Calculated properties

Fe2Ni3Cu (P4/mmm)
functional: PBEsol
volume per atom: 10.8 A^3/atom

Ga4NP3 (P3m1, trigonal)
functional: r2SCAN
volume per atom: 18.0 A^3/atom

Si2GeO6 (Ima2, orthorhombic)
functional: PBEsol
volume per atom: 13.8 A^3/atom

Cd2OSe (Pnma, orthorhombic)
functional: SevenNet-l3i5 (machine-learned potential)
volume per atom: 21.5 A^3/atom

Cs2AuCuSe2 (C2/m)
functional: PBEsol
volume per atom: 36.8 A^3/atom

Pt6Al3In5Si (R3, rhombohedral)
functional: PBEsol
volume per atom: 18.1 A^3/atom

Hg3SeTe2 (Cm, monoclinic)
functional: Stillinger-Weber (force field)
volume per atom: 31.8 A^3/atom

KLi2As (Pmmn, orthorhombic)
functional: PBE0-1/3
volume per atom: 23.0 A^3/atom

SrNiTeO6 (P312, trigonal)
functional: r2SCAN
volume per atom: 13.2 A^3/atom

Sn5GeSi2C4 (P1)
functional: MACE-MPA-0 (machine-learned potential)
volume per atom: 19.0 A^3/atom

2H delafossite CuAlO2
functional: r2SCAN
volume per atom: 9.9 A^3/atom
experiment: volume = 9.99 Å³/atom (diffraction)

WMn2Si (Cmmm)
functional: HSE06
volume per atom: 11.8 A^3/atom

HfZrNb3MoN6 (Amm2, orthorhombic)
functional: PET-OMAD-S (machine-learned potential)
volume per atom: 10.7 A^3/atom

SbP (R3m, rhombohedral)
functional: PET-OMat-S+D3(BJ) (machine-learned potential)
volume per atom: 22.3 A^3/atom

OsSbS (P2_1/c, monoclinic)
functional: HSE06
volume per atom: 18.3 A^3/atom

MgZnSi2Sb2As2 (C2, monoclinic)
functional: r2SCAN+SOC
volume per atom: 25.5 A^3/atom

La3AlS6 (R3, rhombohedral)
functional: PBEsol
volume per atom: 24.7 A^3/atom

ScSbSe2S (Pm, monoclinic)
functional: LDA
volume per atom: 23.7 A^3/atom

MgGe2O3 (C2/m, monoclinic)
functional: PBEsol
volume per atom: 14.4 A^3/atom

LaPdSiGe (Amm2, orthorhombic)
functional: PET-OMat-S (machine-learned potential)
volume per atom: 20.6 A^3/atom

GeBi2Se4 (R-3m)
functional: rVV10
volume per atom: 28.1 A^3/atom

La4AsPTe2 (Pmm2, orthorhombic)
functional: r2SCAN
volume per atom: 31.5 A^3/atom

TiPt5 (P2/m, monoclinic)
functional: PBEsol
volume per atom: 14.9 A^3/atom

Cs6AgAu3I2 (C2)
functional: PBEsol
volume per atom: 50.0 A^3/atom